Calculated properties

formula, symmetry, case, lab value, functional, volume [Å³ per atom]
Ga2PAs, P3m1, (0001)-plane biaxial strain: -3%, -, LDA, 19.9
WMoN2, P-3m1, [1-100] axis strained uniaxially by +3%, -, PET-OMAD-S (machine-learned potential), 10.0
arsenopyrite-type CoSb2, -, -, -, PET-MAD-S 1.6 (machine-learned potential), 20.1
rhombohedral perovskite BiAlO3, -, [0001] axis strained uniaxially by +2.4%, -, GGA-PBEsol, 11.3
Al5BN3P3, Cm, pressure: 3 GPa, -, PET-OMAD-S (machine-learned potential), 13.5
CaSeO4, F-43m, -, -, GGA-PBEsol, 16.8
HfZrNb2N4, P2/m, (001)-plane biaxial strain: -0.8%, -, GGA-PBEsol, 10.9
WTeO6, P4/mmm, pressure: 15 GPa, -, SevenNet-0 (machine-learned potential), 13.2
PbSiCSn, R3m, -, -, rev-vdW-DF2, 21.0
Pt6SnGeSi, P-6, -, -, GGA-PBE, 16.2
Ga3PAs2, Imm2, -, -, PBE+D3, 22.6
SnGeSi, Cm, (100)-plane biaxial strain: +2.4%, -, PET-OMat-S (machine-learned potential), 27.3
PdSn, Pm-3m, -, PdSn (Pnma): volume = 18.74 Å³/atom (diffraction), TPSS, 18.5
Ba2SnTiO6, Fm-3m, (001)-plane biaxial strain: +2%, -, PET-OMAD-S (machine-learned potential), 13.6
PtPdNi2Si4, Pm, (001)-plane biaxial strain: +2%, -, MACE-MPA-0 (machine-learned potential), 13.9
SiGe, P3m1, -, -, PET-MAD-S 1.6 (machine-learned potential), 21.4
InGa3P4, Cm, -, -, GGA-PBEsol, 21.3
α-Fe, -, -, volume = 11.73 Å³/atom (diffraction), GGA-PBE, 11.5
Ge2C3, R-3m, -, -, GFN1-xTB (tight binding), 11.4
PdNi3Ge2Si2, Pm, -, -, GGA-PBE, 13.7
CaMnS3, I4/m, -, -, GGA-PBE, 18.9
1T-HfSe2, P-3m1, -, -, optB88-vdW, 25.6
GaAlNP, Pmm2, -1% biaxial strain in the (010) plane, -, GGA-PBE, 15.3
TiBiFe2O6, R3, [0001] axis strained uniaxially by -2.4%, -, GGA-PBEsol, 11.2
cubic perovskite CsCdBr3, Pm-3m, -, volume = 30.28 Å³/atom (diffraction), GGA-PBEsol, 33.1
Pb2HfTiO6, Fm-3m, [110] axis strained uniaxially by -2.4%, -, SevenNet-0 (machine-learned potential), 13.3
CdCrO4, I41/amd, -, CdCrO4 (Cmcm): volume = 14.29 Å³/atom (diffraction), MACE-MPA-0 (machine-learned potential), 13.9
HgZnTe2, R3m, +2% biaxial strain in the (0001) plane, -, rev-vdW-DF2, 34.0
TaNbV2O10, Pm, -, -, GGA-PBE, 13.4
HfZrO4, Pc, -2.4% uniaxial strain along [001], -, SevenNet-0 (machine-learned potential), 11.4
NbBGe2, R3m, -, -, GGA-PBEsol, 15.0
θ-Al2O3, C2/m, -, volume = 9.37 Å³/atom (diffraction), GGA-PBE, 9.7